La3NiAl3Ge2 (P-62m) was studied in r2SCAN meta-GGA, where its D(E_F) equals 0.45 per eV per atom.
CaAgCl3 (C2/m) was studied in r2SCAN+rVV10, where its electron occupation of the 4d subshell per silver atom equals 9.9, its DOS-weighted average of E − E_VBM over occupied Ag 4d states equals -1.55 eV, its electron occupation of the 3p subshell per chlorine atom equals 5.7 and its DOS-weighted average of E − E_VBM over occupied Cl 3p states equals -2.18 eV.
La6AsP3S2 (C2/m) was studied in r2SCAN+rVV10, where its distance between the nearest lanthanum and phosphorus atoms equals 2.97 Å, its distance between the nearest lanthanum and sulfur atoms equals 3.01 Å and its distance between the nearest lanthanum and arsenic atoms equals 3.03 Å.
Within r2SCAN meta-GGA, RuPt (R-3m) is found to have a mean imaginary part of the interband dielectric function from 800 to 2500 nm of 87.
AuSn3Sb2 (Immm) was studied in r2SCAN+rVV10, where its ΔE_f equals 0.1 eV per atom.
ScPdP (Pnma) was studied in r2SCAN meta-GGA, where its Sc 3d contribution to N(E_F) in states per eV per Sc atom equals 0.071, its Pd 4d contribution to N(E_F) in states per eV per Pd atom equals 0.011 and its P 3p contribution to N(E_F) in states per eV per P atom equals 0.008.
titanium nitride (TiN) (R3m) was studied in r2SCAN meta-GGA, where its volume equals 10 Å³/atom. Experimentally, TiN (Fm-3m) has a volume of 9.49 Å³/atom (diffraction).
Within r2SCAN meta-GGA, MgBe2Se3 (Cc) is found to have a B_0 of 67 GPa.